First-principles data

We ran WC on ilmenite NiTiO3 (remark: not the ground state) and found that its largest spin moment on one atom is 1.514 μB. In the lab, it shows an ordered moment of 2.3 μB (for Ni, neutron diffraction).
We ran r2SCAN+SOC on monoclinic Sn2Cd3Te5 (C2/m, monoclinic) (remark: doubtful: it includes the strain energy of another functional's geometry) and found that its energy of formation is -0.3 eV per atom.
When orthorhombic CN (Pnnm, orthorhombic) (ε_biax = +2.4% in the (010) plane) is calculated with DFT (r2SCAN), the energy relative to the unstrained cell is 21.44 meV/atom and the mean in-plane stress, positive in tension is 22.27 GPa.
We ran hybrid DFT (HSE06) on cubic RuSr2BO6 (Fm-3m, cubic) (remark: not the ground state) and found that its net moment is 0.3 μB per atom.
We ran hybrid DFT (HSE06) on tetragonal ZnAgCaSi2 (I-4m2, tetragonal) and found that its density of states within about 0.2 eV of the Fermi level is 0.152 states/eV per atom.
When rhombohedral Zn4Cd3S6Se (R3m, rhombohedral) is calculated with DFT-PBEsol, the elastic constant C13 is 45.37 GPa, the elastic constant C33 is 122.3 GPa, the elastic constant C44 is 21.12 GPa, the Poisson's ratio (Hill average) is 0.338, the longitudinal speed of sound in a polycrystal is 4.608 km/s and the transverse speed of sound in a polycrystal is 2.279 km/s.
We ran DFT-PBEsol on orthorhombic Zn4CdSe4Te (Imm2, orthorhombic) (pressure: 1 GPa) and found that its calculated smallest direct gap is 0.709 eV.
When monoclinic Ga4PSb3 (Cm, monoclinic) (ε_biax = -1.6% in the (001) plane) is calculated with CHGNet 0.3.0 (machine-learned potential), the lowest optical phonon at the zone centre (negative if imaginary) is 35.14 cm⁻¹.
When tetragonal AuTiZr2 (P4/mmm, tetragonal) (ε_biax = -1.6% in the (100) plane) is calculated with DFT (r2SCAN), the density of states within about 0.2 eV of the Fermi level is 0.850 states/eV per atom, the mean Fermi velocity is 2.732 10⁵ m/s, the energy relative to the unstrained cell is 6.062 meV/atom and the mean in-plane stress, positive in tension is -3.036 GPa.
When tetragonal InTi (P4/mmm, tetragonal) (constrained to the TiAl lattice) is calculated with r2SCAN+SOC, the resistivity times mean free path, ρλ (in the basal plane) is 9.631 10⁻¹⁶ Ω m² and the resistivity times mean free path, ρλ (along c) is 14.74 10⁻¹⁶ Ω m².
When orthorhombic Hg2Cd2S3Se (Amm2, orthorhombic) is calculated with DFT-PBEsol, the bulk modulus is 58 GPa.
We ran DFT-PBEsol on LiAgIn2Se3Te (P1) and found that its calculated smallest direct gap is 0.718 eV.
When CsNa2Sb (Fm-3m) is calculated with DFT (r2SCAN), the volume is 33 Å³ per atom.
When hexagonal BeNaP (P-6m2, hexagonal) is calculated with r2SCAN0, the calculated smallest direct gap is 3.304 eV.
When cuprite Cu2O (pressure: 8 GPa) is calculated with DFT-PBEsol (remark: without LO-TO splitting), the top optical phonon is 711 cm⁻¹. Measurements on Cu2O (cuprite, Pn-3m) at ambient pressure find a highest zone-centre phonon of 605 cm⁻¹ (single crystal, infrared reflectance with Kramers-Kronig transformation).
We ran HISS on tetragonal Ni2NbSi3 (P-4m2, tetragonal) and found that its density of states within about 0.2 eV of the Fermi level is 0.292 states/eV per atom.
When trigonal SnLiNaF6 (P312, trigonal) is calculated with PET-MAD-S 1.6 (machine-learned potential), the volume is 12 Å³ per atom.
We ran HISS on CsBaBr3 (Pnma) (remark: without LO-TO splitting) and found that its top optical phonon is 147 cm⁻¹.
We ran hybrid DFT (HSE06) on AlB2N3 (I-4m2) (at 3 GPa) and found that its calculated band gap is 4.6 eV.
When orthorhombic Hf2ScN3 (Immm, orthorhombic) is calculated with rSCAN, the volume is 11 Å³ per atom.
When tetragonal Ir2NbHfCa (I-4m2, tetragonal) is calculated with r2SCAN-L, the volume is 21 Å³ per atom.
We ran DFT-PBEsol on LiCa2AgF6 (R3) and found that its lowest optical phonon at the zone centre (negative if imaginary) is 54.41 cm⁻¹, its mean electronic relative permittivity is 2.418, its long-wavelength refractive index (mean over directions) is 1.555 and its birefringence (extraordinary less ordinary index) is -0.008.
When rhombohedral In2CdGeO6 (R-3, rhombohedral) (constrained to the CdIn2SnO6 lattice) is calculated with rMGGAC, the calculated smallest direct gap is 1.425 eV.
When orthorhombic CdSbP (I2_12_12_1, orthorhombic) (constrained to the CdAsP lattice) is calculated with hybrid DFT (HSE06), the calculated band gap is 0.7 eV.
We ran DFT (LDA) on rhombohedral NiSrCl6 (R-3m, rhombohedral) and found that its lowest optical phonon at the zone centre (negative if imaginary) is -58.56 cm⁻¹.
When orthorhombic Cu4CdCaO6 (Pmm2, orthorhombic) ((100) biaxial strain, ε_∥ = +3%, ε_⊥ = 0) is calculated with DFT (r2SCAN), the density of states within about 0.4 eV of the Fermi level is 0.296 states/eV per atom and the mean in-plane stress, positive in tension is 4.353 GPa.
When tetragonal PtS (P4_2/mmc, tetragonal) (+2% strain applied along the [100] axis) is calculated with GW (G₀W₀@r2SCAN), the calculated smallest direct gap is 1.459 eV. Experimentally, unstrained PtS (P42/mmc) has a band gap of 0.64 eV (thermal gap).
We ran PET-MAD-S 1.6 (machine-learned potential) on rhombohedral PbSrSe2 (R-3m, rhombohedral) and found that its lowest optical phonon at the zone centre (negative if imaginary) is 50.25 cm⁻¹, its mean lattice thermal conductivity at 300 K is 1.597 W/(m K), its lattice thermal conductivity across the c axis at 300 K is 1.549 W/(m K), its lattice thermal conductivity along the c axis at 300 K is 1.695 W/(m K) and its mean lattice thermal conductivity at 300 K with a single isotope of each element is 1.605 W/(m K).
We ran optB88-vdW on rhombohedral Si3GeO8 (R-3, rhombohedral) and found that its volume is 8 Å³ per atom.
When tetragonal Al2CuAgTe4 (I-42m, tetragonal) is calculated with hybrid DFT (HSE06), the calculated band gap is 1.5 eV.
We ran DFT (r2SCAN) on cubic Hg3MgTe4 (P-43m, cubic) and found that its Poisson's ratio (Hill average) is 0.344, its longitudinal speed of sound in a polycrystal is 2.929 km/s, its transverse speed of sound in a polycrystal is 1.429 km/s and its elastic Debye temperature is 146.0 K.
We ran LAK on Rb2NaAlH6 (Fm-3m) and found that its energy of formation is -0.4 eV per atom.